Calculated properties

VRhGe in #216; mTASK; computed smallest direct gap: 1.517 eV
ZrAuGa in #216, +1.5% [001] uniaxial strain, lateral dimensions fixed; DD-PBE0; computed smallest direct gap: 0.723 eV
FeSi-type RuSi in #198, +0.75% (001) biaxial strain; mTASK; computed smallest direct gap: 0.474 eV [measured: unstrained RuSi (P213): band gap = 0.26 eV (electrical transport)]
ZnGeTe2 in #160; HSE; computed smallest direct gap: 1.773 eV
ScSbSeTe2 in C2/m; optB88-vdW; computed smallest direct gap: 0.825 eV
Mg2InGa3O8 in R-3m; DFT-LDA; computed smallest direct gap: 2.688 eV
LiBeZrAu in #216; GGA-PBEsol; computed smallest direct gap: 0.927 eV
CuInSnTe3Se in #1; r²SCAN; computed smallest direct gap: 0.588 eV
GaPbO3 in #162, using the AlPbO3 cell parameters; WC; computed smallest direct gap: 0.459 eV
LiZrPtIn in #216; HSE; computed smallest direct gap: 2.117 eV
Rb2YScSe4 in #10, uniaxially strained by +1.2% along [001]; DD-r²SCANH; computed smallest direct gap: 3.101 eV
NaH2N in #11; HSE; computed smallest direct gap: 3.499 eV